DFT results

At the DFT (LDA) level, a two-dimensional crystal of orthorhombic tantalum tungsten selenide TaWSe4 (Pmmn) (2-layer) shows a density of states N(E) averaged over approximately EF ± 0.2 eV of 0.550 states/eV per atom.
At the DFT-PBE level, a slab model of the (10-10) surface of La (~10 Å thick, outermost La replaced by Y) shows a density of states N(E) averaged over approximately EF ± 0.2 eV of 2.025 states/eV per atom.
According to DFT-PBE, a slab model of the (010) surface of cobalt copper silicide CoCuSi2 (film thickness ~12 Å, plane indexed on the ordered lattice, Li replacing the outermost Cu atoms) has a density of states N(E) averaged over approximately EF ± 0.2 eV of 0.428 states/eV per atom.
According to AM05, tetragonal tungsten germanide WGe2 (I4/mmm) has a density of states N(E) averaged over approximately EF ± 0.2 eV of 0.304 states/eV per atom and an avg. Fermi velocity vF of 4.584 10⁵ m/s.
At the DFT-r2SCAN level, the orthorhombic nickel silicide NiSi (001) surface (Pmmn) (14.0-Å-thick slab) shows a density of states N(E) averaged over approximately EF ± 0.2 eV of 0.379 states/eV per atom.
At the PW91 level, a (0001) film of FeCo2 (about 12 Å thick ({111} on the underlying cubic axes), with Ir for the outermost Co) shows a density of states N(E) averaged over approximately EF ± 0.2 eV of 1.212 states/eV per atom, a near-EF spin polarization of 9.86 % and a maximum spin magnetic moment on a single atom of 2.329 Bohr magnetons.
According to DFT (LDA), the (11-20) surface of PdAuSn2 (P-3m1) (6.2 Å film) (remark: doubtful) has a density of states N(E) averaged over approximately EF ± 0.2 eV of 0.431 states/eV per atom.
At the RPBE level, CaMnSi (P4/nmm) shows a density of states N(E) averaged over approximately EF ± 0.2 eV of 0.692 states/eV per atom, a near-EF spin polarization of -26.14 % and a maximum spin magnetic moment on a single atom of 2.166 Bohr magnetons. In experiments on it, the ordered moment is 3.27 μB (powder, for Mn, neutron diffraction).
According to DFT (LDA), a sheet of Hf3S2Se2Te2 (C2/m) (2 layers) (remark: doubtful) has a density of states N(E) averaged over approximately EF ± 0.2 eV of 0.154 states/eV per atom.
At the PBEsol+D3(BJ) level, the (100) surface of khatyrkite (Al2Cu) (9.1-Å-thick slab) (remark: doubtful) shows a density of states N(E) averaged over approximately EF ± 0.2 eV of 0.385 states/eV per atom.
According to DFT-PBE, rhombohedral SbAs (R3m) (remark: doubtful) has a density of states N(E) averaged over approximately EF ± 0.2 eV of 0.073 states/eV per atom.
According to PBE+D3(BJ), a slab model of the (100) surface of sodium aluminum silicide NaAlSi (~8 Å thick, outermost Al replaced by Zn) (remark: doubtful) has a density of states N(E) averaged over approximately EF ± 0.2 eV of 0.629 states/eV per atom.